HSE gives a sheet of MnCuSSe (remark: not the ground state; doubtful: this k-mesh is coarse for a metal) a work function φ of 5.67 eV. PET-OMat-S (machine-learned potential) predicts that Al₄As₃Sb in Amm2 has a bulk modulus K of 61 GPa. DFT-LDA predicts that trigonal Se in P3121 (+2% biaxial strain in the (0001) plane) (remark: doubtful: it relaxed to a cell whose proportions differ from the given one's by over 8%) has an electron effective mass of 0.08 m0. MS2 predicts that PbSnTe₂ in R3̄m has a lowest zone-centre optic mode frequency (negative when imaginary) of 37.81 cm⁻¹. LAK gives SiGeO₄ in P2₁/c a directionally averaged hole effective mass (harmonic mean) of 1.349 m0. DFT-LDA predicts that Sn₂Si₃ in Cm ((001) plane strained biaxially by -1%) has an energy relative to the unstrained structure of 1.979 meV/atom and an average in-plane normal stress (+ tensile, − compressive) of -1.288 GPa. GGA-PBEsol gives Pb₂ZrSnO₆ in I4mm (in the unit cell of Pb₂ZrTiO₆) an average nearest-neighbor distance of 2.111 Å and a mean distance between the tin site and the 6 closest atoms of 2.026 Å. HSE06@PBE gives Ga₃P₂Sb in I4̄m2 ((110) plane strained biaxially by -1.5%) a computed energy band gap of 1.16 eV. Experimentally, Ga3P2Sb (alloy, F-43m) has a band gap of 1.7 eV (film, spectroscopic ellipsometry).